Calculated properties

LaSb3Te7Se2 in C2221, No. 20 by DFT-r2SCAN → formation enthalpy -0.42 eV per atom
barium metaniobate (BaNb2O6) in R3m, No. 160 by r²SCAN+rVV10 → formation enthalpy -3.10 eV per atom
NbNaS2 in P63/mmc, No. 194 by r²SCAN+rVV10 → formation enthalpy -1.45 eV per atom
Sc3ZnMgSbS8 in Pmm2, No. 25 by DFT-HSE06 → formation enthalpy -1.54 eV per atom
Rh4ZrSc3AsTe3 in P-43m, No. 215 by DFT-r2SCAN → formation enthalpy -1.15 eV per atom
Re2Mo10ThPbSe6S10 in P-1, No. 2 by DFT-r2SCAN → formation enthalpy -0.86 eV per atom
Al2MgSi2 in P-3m1, No. 164 by DFT-r2SCAN → formation enthalpy -0.02 eV per atom
LuYB2O6 in C2/m by r²SCAN0 → formation enthalpy -3.43 eV per atom
Mo2NbHg2KTe2Se4 in Amm2, No. 38 by r²SCAN+rVV10 → formation enthalpy -0.68 eV per atom
caesium dibromochloride (CsBr2Cl) in P63/mmc, No. 194 by HSE06+D3 → formation enthalpy -1.11 eV per atom
Cd4MgCeBa3LiAs7 in R3m, No. 160 by DFT-r2SCAN → formation enthalpy -0.99 eV per atom
Th3YC2As2 in R3m, No. 160 by DFT-r2SCAN → formation enthalpy -1.04 eV per atom
titanium mononitride (TiN) in P63/mmc, No. 194 by DFT-r2SCAN → formation enthalpy -1.88 eV per atom; vs lab value: TiN (Fm-3m): formation enthalpy = -338.1 kJ/mol (298 K)
AlGaOs in Fdd2, No. 43 by HSEsol → formation enthalpy -0.52 eV per atom
Al3CuCo in P4/nmm, No. 129 by DFT-r2SCAN → formation enthalpy -0.34 eV per atom
K2NiF4-type dibarium stannate by DFT-HSE06 → formation enthalpy -2.40 eV per atom
LiGaAl3P3Se2 in Cmc21 by r²SCANh → formation enthalpy -0.92 eV per atom
SnCdCu4 in P63mc, No. 186 by DFT-r2SCAN → formation enthalpy 0.04 eV per atom
Mo3HgSe6 in C2/m, No. 12 by r²SCAN+rVV10 → formation enthalpy -0.65 eV per atom
BeMgSiO4 in P21/c, No. 14, without spin polarization by DFT-r2SCAN → formation enthalpy -2.85 eV per atom
wurtzite indium(III) nitride in P63mc, No. 186 by r²SCAN+rVV10 → formation enthalpy -0.15 eV per atom; vs lab value: formation enthalpy = -4.8 kcal/mol (298 K)
CoGeTe in Pbca, No. 61 by r²SCAN+rVV10 → formation enthalpy -0.15 eV per atom
Mg2Ca in Fd-3m, No. 227 by DFT-r2SCAN → formation enthalpy -0.13 eV per atom; vs lab value: Mg2Ca (Laves phase, P63/mmc): formation enthalpy = -40.2 kJ/mol (298 K, Sn solution calorimetry)
tetragonal cadmium diphosphide by DFT-r2SCAN → formation enthalpy -0.20 eV per atom
Ga3Be2BO8 in R3, No. 146 by DFT-r2SCAN → formation enthalpy -2.39 eV per atom
Ni3CuO4 in I4/mmm, No. 139 by r²SCAN+U → formation enthalpy -1.07 eV per atom
AgBa4Li2NaB4S12 in Pc, No. 7 by DFT-HSE06 → formation enthalpy -1.30 eV per atom
RuFeCs4O6 in Amm2, No. 38 by r²SCAN+U → formation enthalpy -1.54 eV per atom
arsenic(III) telluride (As2Te3) in Pnma, No. 62 by HSE06+D3 → formation enthalpy 0.05 eV per atom; vs lab value: As2Te3 (C2/m): formation enthalpy = -9 kcal/mol (298 K)
Sc3CaO2N2 in Cmmm, No. 65 by DFT-r2SCAN → formation enthalpy -2.68 eV per atom
Pr3HfAs2F7 in P-3m1 by DFT-r2SCAN → formation enthalpy -3.54 eV per atom
ScGe2SbTe6 in R3, No. 146 by r²SCAN+rVV10 → formation enthalpy -0.44 eV per atom